DFT results

rock-salt yttrium monoselenide
functional: PET-OMAD-S (machine-learned potential)
ν (Hill average): 0.358

mercury thallium lead chloride HgTl₂PbCl₄ [C2/m]
functional: SevenNet-l3i5 (machine-learned potential)
remark: doubtful: it relaxed to a cell whose proportions differ from the given one's by over 8%
mean atomic volume: 34.9 Å^3/atom

sodium indium telluride NaInTe₂ [I-42d]
functional: optB88-vdW
mean atomic volume: 38.5 Å^3/atom
measured: NaInTe2 (I4/mcm): volume = 31.53 Å³/atom (diffraction)

Mg₃Zn₂Se₂Te₃ [R3m], +3% biaxial strain in the (10-10) plane
functional: DFT (PBEsol)
calculated minimum direct energy gap: 0.623 eV